Volume: calculated and measured

### Sr2ZnWO6 (Fm-3m)
| source | value | notes |
|---|---|---|
| r2SCAN | 12.62 Å³/atom | calculated |
| PBE | 13 Å³/atom | calculated |
| PBEsol | 12.46 Å³/atom | calculated |
| AM05 | 12.57 Å³/atom | calculated |
| LDA | 12.14 Å³/atom | calculated |
| measured | 12.59 Å³/atom | diffraction |

### C2H12Br4HgN6 (C2/c)
| source | value | notes |
|---|---|---|
| r2SCAN+rVV10 | 13.3 Å³/atom | calculated |
| measured | 13.91 Å³/atom | 298 K, diffraction |

### Hf9Mo4B (P63/mmc)
| source | value | notes |
|---|---|---|
| r2SCAN | 19.12 Å³/atom | calculated |
| r2SCAN+rVV10 | 18.94 Å³/atom | calculated |
| measured | 19.27 Å³/atom | diffraction |

### U (Cmcm)
| source | value | notes |
|---|---|---|
| PBEsol | 19.06 Å³/atom | calculated |
| r2SCAN | 19.6 Å³/atom | calculated |
| BEEF-vdW | 20.21 Å³/atom | calculated |
| HSE06 | 19.21 Å³/atom | calculated |
| SCAN | 18.67 Å³/atom | calculated |
| measured | 20.75 Å³/atom | diffraction |

### C5H7NO3 (Fdd2)
| source | value | notes |
|---|---|---|
| r2SCAN+rVV10 | 8.86 Å³/atom | calculated |
| measured | 9.82 Å³/atom | 294 K, diffraction |

### zircon-type HoPO4
| source | value | notes |
|---|---|---|
| LDA | 11.35 Å³/atom | calculated |
| r2SCAN | 11.76 Å³/atom | calculated |
| PBE | 12.12 Å³/atom | calculated |
| PBEsol | 11.7 Å³/atom | calculated |
| vdW-DF-cx | 11.77 Å³/atom | calculated |
| measured | 11.86 Å³/atom | diffraction |

### CsCl-type TbMg
| source | value | notes |
|---|---|---|
| MACE-MPA-0 (machine-learned potential) | 27.52 Å³/atom | calculated |
| PBEsol | 26.67 Å³/atom | calculated |
| r2SCAN | 27.48 Å³/atom | calculated |
| PBE | 27.41 Å³/atom | calculated |
| measured | 27.35 Å³/atom | diffraction |
| measured | 26.96 Å³/atom | diffraction |

### K2Cr3O10 (P21/c)
| source | value | notes |
|---|---|---|
| r2SCAN | 15.98 Å³/atom | calculated |
| measured | 16.40 Å³/atom | diffraction |
| measured | 15.84 Å³/atom | diffraction |

### EuTa2O6 (Pnma)
| source | value | notes |
|---|---|---|
| r2SCAN | 12.98 Å³/atom | calculated |
| measured | 13.12 Å³/atom | diffraction |

### RbInP2O7 (P21/c)
| source | value | notes |
|---|---|---|
| r2SCAN | 14.79 Å³/atom | calculated |
| measured | 14.66 Å³/atom | 293 K, diffraction |

### Ce3Pd5Si (Imma)
| source | value | notes |
|---|---|---|
| r2SCAN | 20.32 Å³/atom | calculated |
| measured | 20.23 Å³/atom | diffraction |

### TlSrVO4 (P212121)
| source | value | notes |
|---|---|---|
| PBE+U | 16.64 Å³/atom | calculated |
| r2SCAN | 15.87 Å³/atom | calculated |
| measured | 15.83 Å³/atom | diffraction |